Compound & Space group & Theory & Remark & Result & experiment \\
\hline
NaMnF$_{4}$ & No. 14 & r2SCAN+U+rVV10 & - & density 3.38 g/cm3; energy relative to competing phases -25 meV per atom & - \\
Lu$_{3}$GaN & No. 221 & DFT-PBE & - & mean atomic volume 20 A^3/atom & - \\
MgNb$_{2}$N$_{4}$ & No. 109 & DFT-r2SCAN & - & density 5.10 g/cm3; crystal binding energy relative to isolated atoms 5.94 eV atom⁻¹ & - \\
La$_{2}$VReO$_{6}$ & No. 14 & DFT-r2SCAN & - & density 8.04 g/cm3; crystal binding energy relative to isolated atoms 6.59 eV atom⁻¹ & - \\
Ba$_{3}$Bi$_{3}$CrO$_{3}$ & No. 194 & DFT-r2SCAN & - & ΔH$_{f}$ -1.9 eV atom⁻¹ & - \\
PaCoGe & No. 216 & Slack's formula on r2SCAN's elastic constants & - & κ$_{L}$ (Slack, 300 K) 9.6 W m-1 K-1 & - \\
NaEuTa$_{2}$O$_{6}$ & No. 225 & DFT-r2SCAN & - & mean atomic volume 13 A^3/atom & - \\
Ni2NbSe3 & P21/m & r2SCAN+rVV10 & - & magnetic moment per atom 0.0 μB/atom & - \\
Li$_{2}$BeH$_{4}$ & No. 227 & DFT-PBE & - & mean atomic volume 7 A^3/atom & Li2BeH4 (P21/c): volume 8.76 Å³/atom (293 K, diffraction) \\
Mn$_{4}$TaS$_{8}$ & No. 160 & DFT-r2SCAN & the magnetic order is undecided & magnetic moment per atom 0.7 μB/atom & - \\
Cs$_{3}$CoFeO$_{5}$ & No. 156 & r2SCAN+rVV10 & - & density 4.16 g/cm3; crystal binding energy relative to isolated atoms 4.23 eV atom⁻¹ & - \\
La$_{2}$Ni$_{2}$O$_{5}$ & No. 15 & r2SCAN+U & - & magnetic moment per atom 0.0 μB/atom & - \\
Ta2Nb2Pd & Fmmm & DFT-r2SCAN & - & density 12.54 g/cm3; crystal binding energy relative to isolated atoms 6.71 eV atom⁻¹; density of states at the Fermi level 1.13 per eV per atom & - \\
sulvanite Cu$_{3}$TaTe$_{4}$ & - & DFT-PBE & - & computed bandgap 1.2 eV & - \\
Th2ZrPt3Sn3 & Cm & DFT-r2SCAN & - & magnetic moment per atom 0.0 μB/atom & - \\
BaTaS$_{3}$ & No. 194 & DFT-PBE & - & ΔH$_{f}$ -1.5 eV atom⁻¹ & - \\